Computed values

| Formula | Symmetry | System | Theory | Result | experiment |
|---|---|---|---|---|---|
| rocksalt ZrS | - | - | DFT-r2SCAN | atomic volume 17.8 Å3/atom | ZrS (P4/nmm): volume = 19.88 Å³/atom (diffraction) |
| Zn3GaAl5 | P3m1 | - | DFT-r2SCAN | atomic volume 15.6 Å3/atom | - |
| Sn₃TeSe₂ | Pnma | temperature: 600, bands: hse06, carriers: electrons, doping: 19 | strained cells' levels (r²SCAN, without spin-orbit coupling) | electron deformation potential 2.9 eV | - |
| Hf₅AlSi₂ | I4/mcm | - | DFT-r2SCAN | atomic volume 18.9 Å3/atom | - |
| ordered Hf₀.₅Zr₀.₅O₂ | Cmmm | - | PBE0 | high-frequency dielectric constant ε∞ 4.19; lowest Γ-point optical vibrational wavenumber 116 cm⁻¹; highest zone-centre phonon wavenumber with the longitudinal-optical (LO) correction 796 cm⁻¹ | - |
| β-HfB₂O₅ | - | - | DFT-r2SCAN | ρ 6.87 g/cm^3; energy above the lowest-energy combination of other phases -15 meV atom⁻¹; energy of cohesion 7.14 eV/atom | - |
| MoBS₃ | P3̄m1 | temperature: 300 | Boltzmann equation in r²SCAN+rVV10 | r²SCAN+rVV10 κl,avg at T = 300 K 79.0 W/mK; mean phonon Γ/ω at 300 K (r2SCAN BTE) 0.23 %; proportion of κL due to wave-like phonon tunnelling at 300 K (Boltzmann equation, r2SCAN) 0.15 % | - |
| (HXe)(BO) | R3m | - | r²SCAN+rVV10 | total magnetic moment per atom 0.00 Bohr magnetons per atom | - |